{"compound": "Ag2 F5 Li1 Na2", "space_group": "Imm2, orthorhombic", "method": "PBE", "remark": "doubtful: the cell and its end members may not have kept one structure", "energy of mixing from Na3Ag2F5 and Li3Ag2F5 in the Immm structure [meV/atom]": 9.320}
{"compound": "Cr1 Si2 V5", "space_group": "P-4m2, tetragonal", "method": "r2SCAN", "formation energy [eV/atom]": -0.47}
{"compound": "Mg1 P2 S6 Sn1", "system": "mercury substituting for phosphorus (Hg_P) in a sheet, site fraction 1/6", "method": "rSCAN", "work function [eV]": 5.59}
{"compound": "(11-20) Al1 As1 In1 P1 surface", "space_group": "R3m, rhombohedral", "system": "6.1-Å-thick slab", "method": "r2SCAN", "remark": "doubtful: it includes the strain energy of another functional's geometry", "surface energy [J/m2]": 0.79}
{"compound": "B1 N1", "space_group": "P-6m2, hexagonal", "system": "nanosheet, thickness of 4 layers", "method": "rev-vdW-DF2", "mean distance to the nearest neighbour [Å]": 1.450, "height between the outermost atoms [Å]": 9.840, "mean spacing of the layers [Å]": 3.280}
{"compound": "(111) L12 Pd3Fe surface", "system": "6.6-Å-thick slab", "method": "PBE", "magnetic moment [μB/atom]": 1.05}
{"compound": "Hf1 S4 Zr1", "space_group": "P2/m, monoclinic", "system": "nanosheet, thickness of 3 layers", "method": "r2SCAN+D3(BJ)-ATM", "electron affinity [eV]": 5.27}
{"compound": "N5 Ti2 Zr3", "space_group": "Immm, orthorhombic", "method": "r2SCAN", "remark": "doubtful: it includes the strain energy of another functional's geometry", "formation energy [eV/atom]": -1.93}
{"compound": "(001) Hf1 Te2 surface", "space_group": "Fd-3m, cubic", "system": "14.1-Å-thick slab", "method": "PBEsol", "work function [eV]": 5.03}
{"compound": "orthorhombic BaSi2", "system": "neutral barium vacancy (V_Ba) (9-fold site), supercell of 24 atoms", "method": "HSE06", "remark": "doubtful: the moment doesn't fit the electron count, so bands are partly filled on this k-mesh", "theoretical widest gap near the Fermi level [eV]": 0.758, "theoretical gap between filled and empty levels [eV]": 0.000, "net spin moment of the cell [μB]": 1, "largest spin moment on one atom [μB]": 0.056, "experimental value": "undoped BaSi2 (Pnma): band gap 1.3 eV"}
{"compound": "ZrTiO4", "space_group": "Pmma", "system": "(100) surface, 5.8 Å film", "method": "PBE", "electron affinity [eV]": 4.15}
{"compound": "(111) In3 Lu1 surface", "space_group": "Pm-3m, cubic", "system": "10.4-Å-thick slab", "method": "SCAN", "theoretical band gap [eV]": 0.00, "experimental value": "bulk In3 Lu1 (Pm-3m): band gap 0 eV (a metal, no gap)"}